tetragonal Hf3ZrCN3 in I4mm by DFT (LDA) (remark: doubtful: it includes the strain energy of another functional's geometry) => E_form -1.94 eV per atom
KCa2Cd2As3 in R-3m by DFT-r2SCAN => volume 29.4 Å^3/atom
rhombohedral CoNiGeSi3 in R3m by DFT-PBEsol => volume 13.2 Å^3/atom
InGaAl3P5 in Imm2, +0.5% biaxial strain in the (001) plane by DFT-PBEsol => static relative permittivity 11.6
ScGa2Cu3O6 in C2/m by DFT-r2SCAN => E_form -1.87 eV per atom
cubic Fr2MoCuI6 in Fm-3m, at 0.5 GPa by DFT-PBEsol (remark: not the ground state) => net magnetic moment μ 0.30 μ_B/atom
tetragonal AuInPd2 in P4/mmm by DFT-HSE06 => E_form -0.54 eV per atom
rhombohedral Al5N2P3 in R3m by DFT-r2SCAN => crystal density 2.632 g/cm3, average nearest-neighbor distance 2.088 Å, lattice constant a 3.552 Å, c 44.31 Å, average nearest-neighbor distance at the 4-coordinate P site 2.288 Å
orthorhombic ordered Ge0.25Si0.75 in Cmcm by DFT-r2SCAN => largest Si–ligand distance in the first coordination shell 2.404 Å
trigonal Li2PdCu9 in P-3m1 by DFT-r2SCAN => volume 11.9 Å^3/atom
rhombohedral KZn2Cd2As3 in R-3m by LAK => calculated band gap Eg 0.00 eV
PdPtIn2 in Fm-3m, on the lattice of PdNiIn2 by DFT-PBEsol => wavenumber of the lowest-lying optical phonon at the Brillouin zone centre (negative if imaginary) 108.8 1/cm
tetragonal K2MnCl4Br2 in I4/mmm by DFT-r2SCAN => net magnetic moment μ 0.33 μ_B/atom
orthorhombic Sr2MgGa7 in C222 by DFT-r2SCAN => mean separation ⟨d⟩ between magnesium and its 4 closest neighbors 2.694 Å
rhombohedral CrAlH6 in R-3 by PBEsol+U => harmonic average of the effective mass of holes over crystal directions 0.629 m_e, largest local spin magnetic moment μ_spin 2.909 μB
tetragonal MgCdPb2Sb4 in I-4 by SevenNet-l3i5 (machine-learned potential) => Hill shear modulus 6.69 GPa, isotropic Young's modulus in the Voigt–Reuss–Hill (VRH) scheme 18.67 GPa, single-crystal elastic constant C11 36.10 GPa, single-crystal elastic constant C12 25.36 GPa, single-crystal elastic constant C13 26.52 GPa, single-crystal elastic constant C33 39.15 GPa
tetragonal LiAuMoO4 in I-4 by AFQMC => cohesive energy per atom 4.710 eV per atom
tetragonal Y3HfCu2 in P4/mmm by DFT-PBEsol => ab-plane ρ × λ 11.42 10⁻¹⁶ Ω m², out-of-plane (c-axis) ρλ product 25.10 10⁻¹⁶ Ω m², isotropic Poisson ratio (VRH) 0.267, longitudinal wave speed cL in a polycrystal 4.225 km s⁻¹, polycrystalline shear wave velocity 2.381 km s⁻¹, ΘD (elastic) 282.1 K
ZnO2 in Pa-3 by DFT-PBEsol (remark: without LO-TO splitting) => maximum zone-center phonon frequency (no LO-TO splitting) 869 1/cm
orthorhombic ZnPt2In in Pmm2, on the lattice of MgPt2In by HISS => wavenumber of the lowest-lying optical phonon at the Brillouin zone centre (negative if imaginary) 23.99 1/cm
orthorhombic BaHgSe2 in Amm2, -1% uniaxial strain along [100] by DFT-r2SCAN => strain energy Es 0.517 meV/atom, σ (uniaxial, tension positive) -0.518 GPa
orthorhombic VW in Cmmm by HISS => volume 14.4 Å^3/atom
rhombohedral SnB2TiO6 in R-3, +0.8% biaxial strain in the (11-20) plane by DFT-HSE06 => calculated minimum direct band gap 3.306 eV
orthorhombic MgHg2Zn2Se5 in Imm2 by DFT-HSE06 => calculated minimum direct band gap 1.104 eV
B1 beryllium telluride by MS1 => calculated band gap Eg 0.00 eV [experiment: BeTe (F-43m): band gap 2.8 eV]
tetragonal VAu4 in I4/m by LDA (VWN) (remark: not the ground state) => density of states within about 0.2 eV of the Fermi energy 1.003 states/eV per atom, spin polarization P close to the Fermi level 73.45 %, largest local spin magnetic moment μ_spin 1.698 μB [experiment: ordered moment 1 μB (for V, pulsed-field magnetization)]
rhombohedral ordered Cd0.2Zn0.8S in R3m, +3.6% shear strain between [0001] and [11-20] by DFT (LDA) => calculated minimum direct band gap 1.276 eV [experiment: Cd0.2Zn0.8S (alloy, F-43m): band gap 3.25 eV (film, 190 nm, optical absorption)]
monoclinic NiPdAg2O4 in P2/m by PET-MAD-S 1.6 (machine-learned potential) (remark: without LO-TO splitting) => maximum zone-center phonon frequency (no LO-TO splitting) 671 1/cm
rhombohedral Rb2AuBr in R-3m by DFT-r2SCAN => static relative permittivity 5.3
orthorhombic MgHg2Te3 in Imm2, at 6 GPa by DFT-PBEsol (remark: without LO-TO splitting) => maximum zone-center phonon frequency (no LO-TO splitting) 307 1/cm
Sr2CdSb2 in Cmc21 by LAK (remark: doubtful: it includes the strain energy of another functional's geometry) => E_form -0.92 eV per atom
Ir2ZnGe in Fm-3m by DFT-r2SCAN => density of states within about 0.2 eV of the Fermi energy 0.373 states/eV per atom, Fermi-surface average of vF 3.634 10⁵ m/s, direction-averaged ωp 4.464 eV, ⟨ρλ⟩ (orientational average) 18.23 10⁻¹⁶ Ω m²